Task: estimate the r2SCAN+rVV10 result for P4O6S4 [#120].
Answer: E_f -1.35 eV/atom

Task: estimate the r2SCAN result for Ag3GaAl2 [#59] (remark: metallic, and in good metals electrons carry most of the heat).
Answer: bulk modulus divided by modulus of rigidity 2.45, speed of longitudinal sound waves 4.47 km/s, transverse elastic wave velocity v_t 2.30 km/s, average speed of sound 2.57 km/s, T_D 301 K and κ_min 0.78 W m-1 K-1

Task: estimate the r2SCAN+U+rVV10 result for TlCaCrCl6 [#163].
Answer: mean Bader basin volume V_Bader of Tl 32.2 Å3, mean Bader basin volume V_Bader of Ca 13.2 Å3, mean Bader basin volume V_Bader of Cr 9.2 Å3 and mean Bader basin volume V_Bader of Cl 32.4 Å3

Task: estimate the r2SCAN result for Mg14SiBi [#38].
Answer: worst-axis ρ_0λ 16.8 ×10⁻¹⁶ Ω m²

Q: What does HSE06 give for CsDyZnS3 [#63] (remark: 4f levels left out)?
A: The computed band gap is 3.59 eV.
In the lab, CsDyZnS3 (Cmcm) shows a band gap of 3.84 eV.

Task: estimate the r2SCAN+rVV10 result for KPuTeCl2 [#63].
Answer: K 3p electron count per atom (filled states) 6.0, centre of gravity of the occupied K 3p states with respect to the Fermi energy -13.82 eV, Pu 6d electron count per atom (filled states) 2.1, Pu 5f electron count per atom (filled states) 5.3, centre of gravity of the occupied Pu 5f states with respect to the Fermi energy -1.35 eV and Te 5s electron count per atom (filled states) 1.6

Task: estimate the HSE06 result for SrHg2Br6 [#12].
Answer: computed direct band gap 2.51 eV, computed band gap including spin-orbit coupling 2.34 eV and computed minimum vertical band gap in the presence of SOC 2.45 eV

Task: estimate the r2SCAN result for NbFe2Pt8 [C2/m].
Answer: E_f -0.42 eV/atom